Computed values

Within HSE06, KS₂Se₂Sn₂ [No. 1] is found to have a ΔH_mix relative to KSn₂Se₄ (Cm) and KSn₂S₄ (Cm) of 3.59 meV/atom. Sb incorporated on the Fe sublattice (15-fold site) in eta-Fe₅Si₃ (on 1 of 20 sublattice sites) was studied in vdW-DF2 (remark: doubtful), where its total spin moment m_s of the cell equals 28.84 μ_B. A (100) film of MgLaY (about 8 Å thick, with In for the outermost Mg) was studied in HSE12s+SOC (remark: doubtful: this k-mesh is coarse for a metal), where its E_vac − E_F equals 3.37 eV. The (100) surface of AsHLi₂Sr [No. 63] (film 6.3 angstroms in thickness) was studied in r²SCAN+SOC, where its ionisation energy equals 4.00 eV. A (001) film of Mg6Pt5Ag (about 14 Å thick ({101} on the underlying tetragonal axes), with In for the outermost Mg) was studied in PBEsol, where its DOS near E_F (about ±0.2 eV) equals 0.299 states/eV per atom. Within DD-PBE0, ordered Cd₀.₂₅Zn₀.₇₅S [No. 8] is found to have a computed largest gap near E_F of 3.068 eV and a computed E_gap (HOMO-LUMO) of 3.068 eV. Experimentally, Cd0.25Zn0.75S (alloy, P63mc) has a band gap of 3.2 eV (film, optical absorption). Within r²SCAN, Sn incorporated on the As sublattice (next to 2 Hf and 4 La) in As₅HfLa₄ [No. 79] (on 1 of 15 sublattice sites) is found to have a DOS near E_F (about ±0.4 eV) of 0.202 states/eV per atom. AsO₈VY₂ [No. 119] was studied in HSE06, where its C44 equals 57.86 GPa, its polycrystalline Poisson's ratio ν (Hill average) equals 0.319, its v_L (polycrystal) equals 6.855 km/s, its transverse acoustic velocity v_T in polycrystalline form equals 3.537 km/s and its elastic Debye temperature θ_D equals 499.1 K.